{"formula": "orthorhombic TiNbO₄", "sg": "#65", "xc": "MACE-MPA-0 (machine-learned potential)", "atomic volume [Å^3/atom]": 12}
{"formula": "rhombohedral CoPd", "sg": "#166", "case": "uniaxial [0001] strain of +0.75%", "xc": "MEAM (force field)", "atomic volume [Å^3/atom]": 13}
{"formula": "rhombohedral In₅Cl₉", "sg": "#167", "measured": "volume = 28.01 Å³/atom (diffraction)", "xc": "DFT (PBEsol)", "atomic volume [Å^3/atom]": 27}
{"formula": "1T-TiTe2", "sg": "P-3m1", "measured": "volume = 26.76 Å³/atom (diffraction)", "xc": "PBE+D3(BJ)", "atomic volume [Å^3/atom]": 25}
{"formula": "trigonal YCd₂Ge₂", "sg": "#164", "xc": "PET-MAD-S 1.6 (machine-learned potential)", "atomic volume [Å^3/atom]": 23}
{"formula": "calcio-olivine (Ca₂SiO₄)", "measured": "volume = 14.02 Å³/atom (diffraction)", "xc": "rigid-ion Morse (force field)", "atomic volume [Å^3/atom]": 14}
{"formula": "monoclinic YScIn₂N₄", "sg": "#10", "xc": "MACE-MPA-0 (machine-learned potential)", "atomic volume [Å^3/atom]": 13}
{"formula": "wurtzite InAs", "case": "(0001)-plane biaxial strain: +1.5%", "measured": "unstrained InAs (F-43m): volume = 27.79 Å³/atom (diffraction)", "xc": "GFN1-xTB (tight binding)", "atomic volume [Å^3/atom]": 29}
{"formula": "monoclinic SnGeTe₂", "sg": "#12", "case": "ordered, space group C2/m", "xc": "DFT (r2SCAN)", "atomic volume [Å^3/atom]": 30}
{"formula": "zinc blende GaAs", "sg": "#216", "measured": "volume = 22.59 Å³/atom (diffraction)", "xc": "GFN1-xTB (tight binding)", "atomic volume [Å^3/atom]": 24}
{"formula": "hcp Mg", "sg": "P63/mmc", "case": "+1% biaxial strain in the (0001) plane", "measured": "unstrained Mg (P63/mmc): volume = 23.79 Å³/atom (diffraction)", "xc": "DFT (PBE)", "atomic volume [Å^3/atom]": 23}
{"formula": "rhombohedral KLuS₂", "sg": "#166", "case": "at 1 gigapascals", "measured": "KLuS2 (R-3m) at ambient pressure: volume = 24.61 Å³/atom (301 K, diffraction)", "xc": "DFT (LDA)", "atomic volume [Å^3/atom]": 23}
{"formula": "monoclinic Ti₃MoSi₂C₆", "sg": "#5", "case": "(001)-plane biaxial strain: -2%", "xc": "SevenNet-0 (machine-learned potential)", "atomic volume [Å^3/atom]": 12}
{"formula": "tetragonal BiHF₂", "sg": "#123", "xc": "DFT (PBEsol)", "atomic volume [Å^3/atom]": 22}
{"formula": "NaLiTaNbO6", "sg": "R3", "case": "+3% biaxial strain in the (11-20) plane", "xc": "DFT (PBE)", "atomic volume [Å^3/atom]": 12}
{"formula": "MoP2", "sg": "Cmc21", "xc": "PET-MAD-S 1.6 (machine-learned potential)", "atomic volume [Å^3/atom]": 15}
{"formula": "orthorhombic Ga₂SiO₅", "sg": "#58", "case": "(010)-plane biaxial strain: +0.5%", "xc": "SevenNet-l3i5+D3(BJ) (machine-learned potential)", "atomic volume [Å^3/atom]": 12}
{"formula": "MgSnPbBr6", "sg": "P312", "xc": "DFT (LDA)", "atomic volume [Å^3/atom]": 30}
{"formula": "orthorhombic SnSi₃O₈", "sg": "#42", "xc": "rigid-ion Morse (force field)", "atomic volume [Å^3/atom]": 20}
{"formula": "rhombohedral MgZnO₂", "sg": "#166", "xc": "DFT (LDA)", "atomic volume [Å^3/atom]": 9}
{"formula": "orthorhombic Ir₂NiCuAl₄", "sg": "#65", "xc": "DFT (LDA)", "atomic volume [Å^3/atom]": 13}
{"formula": "cubic BaZrO3", "sg": "Pm-3m", "case": "+0.8% uniaxial strain along [111]", "measured": "unstrained BaZrO3 (Pm-3m): volume = 14.73 Å³/atom (diffraction)", "xc": "DFT (LDA)", "atomic volume [Å^3/atom]": 14}
{"formula": "D022 VAl₃", "case": "(001)-plane biaxial strain: +1.2%", "xc": "DFT (PBEsol)", "atomic volume [Å^3/atom]": 15}
{"formula": "orthorhombic WMoGeSi₃", "sg": "#38", "xc": "DFT (PBE)", "atomic volume [Å^3/atom]": 14}